First-principles data

Calculations on C3Hf2NZr2 in #166 with r2SCAN yield an average volume per atom of 12.6 Å³/atom.
With LDA, we obtain for silver indium technetium chloride (AgInTcCl6) in #146 an average volume per atom of 21.7 Å³/atom.
With MACE-MPA-0 (machine-learned potential), we obtain for N8Si6Sr in #44 an average volume per atom of 12.0 Å³/atom. As measured, N8Si6Sr (Imm2) has a volume of 11.64 Å³/atom (diffraction).
Calculations on ferroelectric CDP (biaxially strained by -2.4% in the (001) plane) with PET-OMat-S (machine-learned potential) yield an average volume per atom of 15.1 Å³/atom. Experimentally, unstrained CsH2PO4 (P21) has a volume of 14.64 Å³/atom (diffraction).
Calculations on ordered ZnS0.5Se0.5 in #156 (biaxially strained by +0.5% in the (0001) plane) with PET-OMAD-S (machine-learned potential) yield an average volume per atom of 20.9 Å³/atom.
Calculations on the Ti-Ru-Al compound TiRu3Al2 in #164 with PBE yield an average volume per atom of 13.9 Å³/atom.
Calculations on tantalum niobium chromium carbide (Ta4NbCr3C4) in #6 with r2SCAN yield an average volume per atom of 12.4 Å³/atom.
Calculations on Ta2NbMoP4 in P3m1 (+4.5% biaxial strain in the (0001) plane) with AM05 yield an average volume per atom of 15.9 Å³/atom.
Calculations on KNbO3 in Amm2 with MACE-MPA-0 (machine-learned potential) yield an average volume per atom of 13.7 Å³/atom. Experimentally, it has a volume of 12.94 Å³/atom (diffraction).
With rigid-ion Morse (force field), we obtain for magnesium zinc oxide (MgZn2O3) in #156 (P3m1-ordered, unlike-pair fraction 17%) an average volume per atom of 11.8 Å³/atom.
Calculations on InAlPSb in R3m (+2% biaxial strain in the (0001) plane) with LDA yield an average volume per atom of 27.2 Å³/atom.
Calculations on NbSi5C6 in P3m1 (+0.8% biaxial strain in the (0001) plane) with PET-OMat-S (machine-learned potential) yield an average volume per atom of 11.3 Å³/atom.
Calculations on LuIn3 in Pm-3m with PBEsol yield an average volume per atom of 22.9 Å³/atom. As measured, it has a volume of 23.59 Å³/atom (diffraction).
Calculations on cubic perovskite lead titanium oxide (12 GPa) with PET-MAD-S 1.6+D3(BJ) (machine-learned potential) yield an average volume per atom of 11.4 Å³/atom. When PbTiO3 (P4mm) at ambient pressure is measured, the volume is 12.66 Å³/atom (90 K, diffraction).
Calculations on rock-salt AgCl in Fm-3m (started as P21/m) with r2SCAN yield an average volume per atom of 21.3 Å³/atom. As measured, it has a volume of 21.33 Å³/atom (diffraction).
With PET-OMAD-S (machine-learned potential), we obtain for ordered PbZr0.5Ti0.5O3 in #123 (1.5 GPa) an average volume per atom of 13.1 Å³/atom.
Calculations on tin titanium oxide (SnTi2O6) in #5 (biaxially strained by +1.5% in the (001) plane) with PBE yield an average volume per atom of 20.5 Å³/atom.
With LDA, we obtain for L12 GeNi3 an average volume per atom of 10.7 Å³/atom.
Calculations on HfZr5N6 in Cm (-1.6% biaxial strain in the (001) plane) with PBEsol yield an average volume per atom of 11.5 Å³/atom.
Calculations on zinc bismuth sulfide (Zn4Bi2S) in #123 with PET-MAD-S 1.6 (machine-learned potential) yield an average volume per atom of 24.5 Å³/atom.
Calculations on calcium cobalt chromium oxide (CaCoCr3O8) in #166 with PBE+U yield an average volume per atom of 12.6 Å³/atom.
Calculations on rubidium niobium selenide (Rb3NbSe4) in #121 with PET-OMat-S (machine-learned potential) yield an average volume per atom of 46.9 Å³/atom.
Calculations on Ge2Al2Te5 in P-3m1 with LDA yield an average volume per atom of 26.1 Å³/atom.
Calculations on the Rh-Al compound RhAl3 in #221 (under uniaxial strain of -1% in the [111] direction) with PET-OMat-S (machine-learned potential) yield an average volume per atom of 14.5 Å³/atom.
Calculations on Ta2O5 in Cmmm with PET-OMAD-S (machine-learned potential) yield an average volume per atom of 13.8 Å³/atom. Measurements on Ta2O5 (Pmmm) find a volume of 12.73 Å³/atom (diffraction).
With r2SCAN, we obtain for B2 AgMg an average volume per atom of 18.0 Å³/atom. Experiment gives AgMg (Pm-3m) a volume of 16.85 Å³/atom (diffraction).
With PET-OMat-S (machine-learned potential), we obtain for ruthenium niobium nitride (Ru2Nb3N5) in #166 (6 GPa) an average volume per atom of 10.3 Å³/atom.
Calculations on lutetium niobate in #13 (biaxially strained by +1.5% in the (001) plane) with PBEsol yield an average volume per atom of 11.9 Å³/atom.
Calculations on AgGaSSe in #24 (biaxially strained by -3% in the (001) plane) with LDA yield an average volume per atom of 21.6 Å³/atom.
With Stillinger-Weber (force field), we obtain for wurtzite cadmium selenide an average volume per atom of 27.7 Å³/atom. Experiment gives it a volume of 28.05 Å³/atom (diffraction).
Calculations on vanadium telluride (V2Te3) in #163 with PBEsol yield an average volume per atom of 23.0 Å³/atom.
With PBE, we obtain for cerium tin oxide (Ce3SnO8) in #123 an average volume per atom of 13.1 Å³/atom.